Simulation summary

r2SCAN run on Nb2Li16ON8 (space group R-3) finished: volume = 9.5 Å³/atom
PBE run on calcium monophosphide (space group P-62m) finished: volume = 24.2 Å³/atom
r2SCAN run on Tl2TeBr6 (space group I4/m) finished: volume = 33.9 Å³/atom; vs experiment: Tl2TeBr6 (P4/mnc): volume = 33.10 Å³/atom (diffraction)
r2SCAN+rVV10 run on InLiTeSe (space group I2_12_12_1) finished: volume = 29.1 Å³/atom
r2SCAN run on BeY2Ca2N4 (space group I4/mmm) finished: volume = 14.4 Å³/atom
r2SCAN run on HfPbS3 (space group Pnma) finished: volume = 23.1 Å³/atom; vs experiment: volume = 23.40 Å³/atom (diffraction)
r2SCAN+rVV10 run on inverse spinel copper cobaltite (space group Imma) finished: volume = 9.5 Å³/atom
r2SCAN run on AlB2-type ScB2 (space group P6/mmm) finished: volume = 10.1 Å³/atom; vs experiment: volume = 10.08 Å³/atom (diffraction)
r2SCAN run on Al2Zn2Ni3Co (space group P4/mmm) finished: volume = 11.5 Å³/atom
r2SCAN+rVV10 run on RhSr2SbO6 (space group P2_1/c) finished: volume = 12.5 Å³/atom
r2SCAN+U run on MoGaCs2F6 (space group Fm-3m) finished: volume = 19.3 Å³/atom
PBE run on chromium selenide bromide (space group F-43m) finished: volume = 24.6 Å³/atom
r2SCAN run on AlAuLi2 (space group F-43m) finished: volume = 14.7 Å³/atom
r2SCAN run on Ni7Co2Y2Ca (space group R-3m) finished: volume = 14.3 Å³/atom
r2SCAN run on CrAlLi3N4 (space group I-4) finished: volume = 10.4 Å³/atom
r2SCAN run on Ta2BaCsS6 (space group P2_1/m) finished: volume = 26.0 Å³/atom
r2SCAN+rVV10 run on RbPdSn3 (space group P63/mmc) finished: volume = 26.5 Å³/atom
r2SCAN run on Mn2GeO6 (space group P21/c) finished: volume = 9.2 Å³/atom
PBE run on CeRh2In (space group I4/mmm) finished: volume = 19.2 Å³/atom
r2SCAN run on Ta2Hf3N4 (space group P6_3/mmc) finished: volume = 12.2 Å³/atom
r2SCAN run on defect chalcopyrite cadmium indium telluride (space group I-4) finished: volume = 36.4 Å³/atom; vs experiment: volume = 34.10 Å³/atom (diffraction)
r2SCAN+U run on BiMnTaO6 (space group P-31c) finished: volume = 12.6 Å³/atom
r2SCAN+D4 run on LiAlAsCl7 (space group P63mc) finished: volume = 27.9 Å³/atom
r2SCAN+rVV10 run on LiBC2 (space group Amm2) finished: volume = 8.2 Å³/atom
r2SCAN+U run on MoVFeO7 (space group P-1) finished: volume = 18.2 Å³/atom
r2SCAN run on ZrScSb (space group I4/mmm) finished: volume = 23.1 Å³/atom
r2SCAN+U+rVV10 run on thortveitite-type manganese pyrophosphate finished: volume = 11.4 Å³/atom; vs experiment: volume = 11.45 Å³/atom (diffraction)
PBE run on InRhCa (space group Pnma) finished: volume = 22.4 Å³/atom
r2SCAN+rVV10 run on Cs3AgI4 (space group P-421c) finished: volume = 44.9 Å³/atom
r2SCAN run on alpha-cesium perrhenate finished: volume = 21.5 Å³/atom
r2SCAN+rVV10 run on BaSbO5H3 (space group C2/m) finished: volume = 10.9 Å³/atom
r2SCAN run on AuCsTe (space group Pmma) finished: volume = 41.0 Å³/atom; vs experiment: volume = 39.55 Å³/atom (diffraction)